DFT results

HSE gives cubic Hf$_4$CF$_3$ in Pm-3m, No. 221 (remark: without LO-TO splitting) a highest-frequency Γ mode without LO–TO splitting of 434 cm^-1.
GGA-PBEsol predicts that hexagonal Mg$_3$Rh$_2$CuIn$_3$ in P-62m, No. 189 (remark: without LO-TO splitting) has a highest-frequency Γ mode without LO–TO splitting of 276 cm^-1.
optPBE-vdW gives trigonal Co$_2$AlSi$_2$ in P-3m1, No. 164 (biaxial ε$_∥$ = +1.5%, (10-10) plane) (remark: without LO-TO splitting) a highest-frequency Γ mode without LO–TO splitting of 390 cm^-1.
HSE predicts that tetragonal Ga$_3$BSb$_4$ in P-4m2, No. 115 (remark: without LO-TO splitting) has a highest-frequency Γ mode without LO–TO splitting of 513 cm^-1.
r²SCAN+D3(BJ) gives rhombohedral LaClBrI in R3m, No. 160 (remark: without LO-TO splitting) a highest-frequency Γ mode without LO–TO splitting of 274 cm^-1.
r²SCAN predicts that Ag5Al in P4/mmm (-1.5% uniaxial strain along [100]) (remark: without LO-TO splitting) has a highest-frequency Γ mode without LO–TO splitting of 245 cm^-1.
PET-OMat-S (machine-learned potential) gives WSnS2Te2 in C2 (remark: without LO-TO splitting) a highest-frequency Γ mode without LO–TO splitting of 455 cm^-1.
HSE predicts that tetragonal Sc$_2$SbO$_2$ in I4/mmm, No. 139 (remark: without LO-TO splitting) has a highest-frequency Γ mode without LO–TO splitting of 609 cm^-1.
GGA-PBEsol gives α-VIr in Cmmm, No. 65 ([010] axis strained uniaxially by +1.2%) (remark: without LO-TO splitting) a highest-frequency Γ mode without LO–TO splitting of 337 cm^-1.
GGA-PBEsol predicts that trigonal Li$_3$Lu$_2$ScS$_6$ in P-31m, No. 162 (remark: without LO-TO splitting) has a highest-frequency Γ mode without LO–TO splitting of 381 cm^-1.
r²SCAN gives hexagonal SrO in P6$_3$/mmc, No. 194 (remark: without LO-TO splitting) a highest-frequency Γ mode without LO–TO splitting of 319 cm^-1. As measured, SrO (Fm-3m) has a highest zone-centre phonon of 224.2 cm⁻¹ (TO mode).
HSE gives tetragonal MgHgSn$_2$P$_4$ in I-4, No. 82 (uniaxial ε_[001] = +1.6%, ε$_⊥$ = 0) (remark: without LO-TO splitting) a highest-frequency Γ mode without LO–TO splitting of 360 cm^-1.
HSE predicts that rhombohedral ZrPtSi$_2$ in R-3m, No. 166 (remark: without LO-TO splitting) has a highest-frequency Γ mode without LO–TO splitting of 350 cm^-1.
GGA-PBEsol gives cubic W$_3$Fe in Fm-3m, No. 225 (remark: not the ground state; without LO-TO splitting) a highest-frequency Γ mode without LO–TO splitting of 206 cm^-1.
N12 gives LaPdSi in P63/mmc (remark: without LO-TO splitting) a highest-frequency Γ mode without LO–TO splitting of 316 cm^-1.
Stillinger-Weber (force field) gives Cd6Se4TeS in Cm (remark: without LO-TO splitting) a highest-frequency Γ mode without LO–TO splitting of 353 cm^-1.